{"formula": "Pb2Ni2Te5", "sg": "P-3m1", "xc": "r2SCAN+rVV10", "remark": "doubtful: it includes the strain energy of another functional's geometry", "E_f [eV per atom]": -0.19}
{"formula": "α-trisilicon tetranitride", "xc": "LDA", "remark": "doubtful: it includes the strain energy of another functional's geometry", "E_f [eV per atom]": -1.48, "measured": "formation enthalpy = -828.9 kJ/mol, or -1.227 eV/atom (α)"}
{"formula": "Sr2TiRuO6", "sg": "I4/m", "xc": "MACE-MPA-0 (machine-learned potential)", "remark": "without LO-TO splitting", "top zone-centre optical mode [cm^-1]": 697}
{"formula": "ordered Si0.5Ge0.5", "sg": "P-3m1", "xc": "GW (G₀W₀@PBE)", "calculated VBM–CBM gap [eV]": 0.91, "measured": "Si0.5Ge0.5 (alloy, amorphous): optical gap = 1.43 eV (film, hydrogenated a-Si,Ge:H, about 50 at.% Ge, magnetron sputtered, Tauc plot)"}
{"formula": "ordered CdSe0.5Te0.5", "sg": "R3m", "case": "-1.2% biaxial strain in the (0001) plane", "xc": "HSEsol", "calculated min. direct gap [eV]": 0.831}
{"formula": "SnCrMnO4", "sg": "P2_12_12_1", "xc": "r2SCAN", "net magnetic moment μ [Bohr magnetons per atom]": 0.00}
{"formula": "ZnO", "sg": "F-43m", "xc": "PBE", "remark": "without LO-TO splitting", "top zone-centre optical mode [cm^-1]": 359, "measured": "ZnO (P63mc): highest zone-centre phonon = 551.7 cm⁻¹ (single crystal, 10 K, inelastic neutron scattering)"}
{"formula": "TaMnCoAl", "sg": "F-43m", "case": "+0.75% uniaxial strain along [110]", "xc": "PW91", "strain energy Es [meV atom⁻¹]": 0.669, "σ (uniaxial, tension positive) [GPa]": 2.274}
{"formula": "SnCdO2", "sg": "P4mm", "case": "at 4.5 GPa", "xc": "LDA", "V/N [Å3/atom]": 14.4}
{"formula": "LiPdGa2", "sg": "Fm-3m", "xc": "PBEsol", "density of states within about 0.4 eV of the Fermi energy [states/eV per atom]": 0.241}
{"formula": "Pb4MgSnTe6", "sg": "P-3m1", "xc": "PBE", "hole effective mass (harmonic mean over directions) [mₑ]": 0.126, "GH [GPa]": 22.18, "Young's modulus E in the Hill approximation [GPa]": 56.17, "C11 [GPa]": 66.15, "C12 [GPa]": 23.51}
{"formula": "h-tungstic oxide", "sg": "P6/mmm", "xc": "PBEsol", "V/N [Å3/atom]": 15.1, "measured": "volume = 14.99 Å³/atom (diffraction)"}
{"formula": "ordered PbS0.25Se0.75", "sg": "Pmm2", "case": "started as Pmm2", "xc": "GFN1-xTB (tight binding)", "V/N [Å3/atom]": 25.8}
{"formula": "MgHfSi2O7", "sg": "C2", "case": "+1.5% uniaxial strain along [010]", "xc": "MACE-MPA-0 (machine-learned potential)", "strain energy Es [meV atom⁻¹]": 1.332, "σ (uniaxial, tension positive) [GPa]": 2.419}
{"formula": "C15 SrIr2", "xc": "MACE-MPA-0 (machine-learned potential)", "V/N [Å3/atom]": 19.4}
{"formula": "AuAg2Sn", "sg": "P-6m2", "xc": "PBEsol+D3(BJ)", "V/N [Å3/atom]": 18.0}
{"formula": "ordered Mg0.5Zn0.5O", "sg": "Cmmm", "case": "started as Cmmm (form 1)", "xc": "LDA", "minimum optical phonon frequency ω_min at the Γ point (imaginary modes negative) [cm^-1]": 67.01, "ε∞ (isotropic average)": 3.543}
{"formula": "V2Mo2S5Se3", "sg": "P3m1", "case": "on the lattice of W2Mo2S5Se3", "xc": "PBE+D3(BJ)", "average nearest-neighbor distance [Å]": 2.417, "⟨dNN⟩ (V site, 6-fold coordination) [Å]": 2.435}
{"formula": "TaMoIrCo5", "sg": "Amm2", "xc": "PBE", "net magnetic moment μ [Bohr magnetons per atom]": 0.22}
{"formula": "In2GaSb3", "sg": "P3m1", "case": "-1% uniaxial strain along [0001]", "xc": "PBE", "V/N [Å3/atom]": 34.5}
{"formula": "SnGe4Si", "sg": "Imm2", "case": "-1% biaxial strain in the (001) plane", "xc": "PBE", "remark": "doubtful", "strain energy Es [meV atom⁻¹]": 1.636}
{"formula": "CsCl-type InLa", "xc": "PET-OMat-S (machine-learned potential)", "remark": "without LO-TO splitting", "top zone-centre optical mode [cm^-1]": 94}
{"formula": "InAlN2", "sg": "P4/mmm", "xc": "HSE06@PBE", "calculated min. direct gap [eV]": 3.547, "measured": "Al0.5In0.5N (alloy, wurtzite, P63mc): optical gap = 2.56 eV (film, sputtered on sapphire, degenerate n-type 10^20-10^21 cm-3, Burstein-Moss shifted)"}
{"formula": "GaBAs2", "sg": "P-6m2", "xc": "rVV10", "V/N [Å3/atom]": 23.8}
{"formula": "Mg2ZnN2", "sg": "I4/mmm", "xc": "PET-MAD-S 1.6 (machine-learned potential)", "V/N [Å3/atom]": 11.9}
{"formula": "tetragonal BaTiO3", "sg": "P4mm", "case": "-2.4% uniaxial strain along [110]", "xc": "PBEsol", "minimum optical phonon frequency ω_min at the Γ point (imaginary modes negative) [cm^-1]": 85.62, "ε∞ (isotropic average)": 6.062, "n_avg (long-wavelength limit, mean over directions)": 2.462, "measured": "unstrained BaTiO3 (P4mm): refractive index = 2.365 (at 546 nm); unstrained BaTiO3 (tetragonal perovskite, P4mm): electronic permittivity = 5.3 (single crystal, ellipsometry)"}
{"formula": "Cd3SeTe2", "sg": "I-4m2", "xc": "LDA", "C33 [GPa]": 60.45, "C44 [GPa]": 21.59, "Poisson's ratio (Voigt–Reuss–Hill average)": 0.359, "polycrystalline longitudinal sound velocity [km s⁻¹]": 3.430, "transverse sound velocity vt of the polycrystalline aggregate [km s⁻¹]": 1.608, "θD from elastic constants [K]": 171.3}
{"formula": "TiNb2N3", "sg": "C2/m", "case": "-3.6% biaxial strain in the (001) plane, other dimensions held", "xc": "PET-OMat-S (machine-learned potential)", "strain energy Es [meV atom⁻¹]": 56.45, "mean in-plane normal stress in the tension-positive convention [GPa]": -25.49}
{"formula": "VPt6Si6", "sg": "P6/mmm", "case": "at 10 GPa", "xc": "CHGNet 0.3.0 (machine-learned potential)", "V/N [Å3/atom]": 14.7}
{"formula": "hexagonal Gd2O3", "sg": "P-3m1", "case": "+0.8% uniaxial strain along [0001]", "xc": "r2SCAN", "largest on-site spin moment [μB]": 6.753}
{"formula": "Ga2AlAs2Sb", "sg": "P3m1", "xc": "r2SCAN+rVV10", "remark": "doubtful: the gap is so narrow that the bands may be crossed or inverted", "calculated min. direct gap [eV]": 0.136}
{"formula": "WMoP2I2", "sg": "Pmc2_1", "case": "+2% uniaxial strain along [001], other dimensions held", "xc": "r2SCAN+rVV10", "calculated VBM–CBM gap [eV]": 0.00}